First-principles data

Within HSE06, BaGa4Se7 (space group Pc, no. 7) is found to have a theoretical least direct gap of 2.61 eV and a theoretical band gap with spin-orbit coupling of 2.53 eV. Measurements on it find a band gap of 2.73 eV and a band gap of 2.64 eV.

Tl2TmYSe4 (space group P2/m) was studied in HSE06 (remark: 4f levels left out), where its theoretical least direct gap equals 1.86 eV, its theoretical band gap with spin-orbit coupling equals 1.49 eV and its theoretical least direct gap with spin-orbit coupling equals 1.81 eV.

CuSeO3 (space group P21/c) was studied in HSE06, where its theoretical least direct gap equals 3.64 eV.

Bi3CrO7 (space group C2221) was studied in HSE06, where its theoretical least direct gap equals 0.66 eV and its theoretical band gap with spin-orbit coupling equals 0.61 eV.